{"compound": "potassium chloride", "method": "HSE06@PBE", "computed band-gap energy [eV]": 6.48, "measured": "band gap 8.5 eV"}
{"compound": "Tm2Ni3B2C4", "space_group": "No. 65", "method": "PBE", "enthalpy of formation [eV atom⁻¹]": -0.21}
{"compound": "Cs2ClBr", "space_group": "C2/m", "system": "+1.6% biaxial strain in the (001) plane", "method": "PBE", "a [Å]": 17.23, "b lattice parameter [Å]": 5.194, "lattice constant c [Å]": 8.743, "mass density [g/cc]": 3.280, "average nearest-neighbor distance ⟨d_NN⟩ [Å]": 3.597, "minimum first-shell distance around Br [Å]": 3.630}
{"compound": "antifluorite Mg2Ge", "space_group": "Fm-3m", "method": "r2SCAN", "a [Å]": 6.354, "mass density [g/cc]": 3.140, "average nearest-neighbor distance ⟨d_NN⟩ [Å]": 2.751, "minimum first-shell distance around Mg [Å]": 2.751, "longest Mg–X distance (X = first-shell neighbor) [Å]": 2.751, "measured": "a = 6.38 Å (antifluorite, 298 K), density 3.08 g/cm³ (antifluorite)"}
{"compound": "LaYPt4Si4", "space_group": "No. 65", "system": "uniaxial strain ∥ [100]: -1%", "method": "optB88-vdW", "electronic DOS in a window of about ±0.2 eV centered on the Fermi energy [states/eV per atom]": 0.376}
{"compound": "CaZnO2", "space_group": "No. 187", "method": "r2SCAN", "computed smallest direct gap [eV]": 1.762}
{"compound": "RbAu3BrICl2", "space_group": "No. 123", "method": "PET-OMat-S (machine-learned potential)", "remark": "doubtful: it relaxed to a cell whose proportions differ from the given one's by over 8%", "bulk modulus K [GPa]": 17}
{"compound": "Ge5STe4", "space_group": "No. 8", "system": "under biaxial strain of +2.4% in the (001) plane", "method": "PBEsol", "remark": "doubtful: the gap is so narrow that the bands may be inverted", "reciprocal of the direction-averaged inverse hole effective mass [m0]": 0.144}
{"compound": "SiGe7", "space_group": "No. 215", "system": "under biaxial strain of +1% in the (110) plane", "method": "MACE-MPA-0 (machine-learned potential)", "strain energy per atom [meV atom⁻¹]": 2.208, "mean in-plane stress σ_∥ (positive = tensile) [GPa]": 1.515}
{"compound": "iron monosilicide", "space_group": "No. 225", "method": "PBEsol", "remark": "not the ground state", "electronic DOS in a window of about ±0.2 eV centered on the Fermi energy [states/eV per atom]": 1.469, "average band velocity magnitude at E_F [10⁵ m/s]": 2.516, "near-E_F spin polarization [%]": -62.07, "highest spin moment of any atom [Bohr magnetons]": 1.349}
{"compound": "FePtNi", "space_group": "No. 156", "system": "-1.5% biaxial strain in (0001), no Poisson relaxation", "method": "PBE", "average nearest-neighbor distance ⟨d_NN⟩ [Å]": 2.524, "minimum first-shell distance around Pt [Å]": 2.633, "longest Pt–X distance (X = first-shell neighbor) [Å]": 2.690}
{"compound": "GeSi3O8", "space_group": "No. 10", "system": "under biaxial strain of +2% in the (001) plane", "method": "PBEsol", "m_e* [m0]": 0.42}
{"compound": "Cd5Pb3Te8", "space_group": "Cm", "method": "PET-OMAD-S (machine-learned potential)", "remark": "without LO-TO splitting", "highest phonon wavenumber at q = 0 (without LO–TO splitting) [cm⁻¹]": 166}
{"compound": "Ga2AlSbAs2", "space_group": "No. 156", "method": "r2SCAN", "frequency of the lowest Γ-point optical mode (negative values denote imaginary frequencies) [cm⁻¹]": 51.88}
{"compound": "alpha′-NaV2O5", "system": "12 GPa", "method": "PBEsol", "longest V–X distance (X = first-shell neighbor) [Å]": 1.974, "volume strain ε_V [%]": -19.49}
{"compound": "cubic ZrO2", "space_group": "Fm-3m", "method": "PBEsol", "enthalpy of formation [eV atom⁻¹]": -3.68, "measured": "ZrO2 (baddeleyite, P21/c): formation enthalpy -1097.5 kJ/mol, or -3.7916 eV/atom (298 K)"}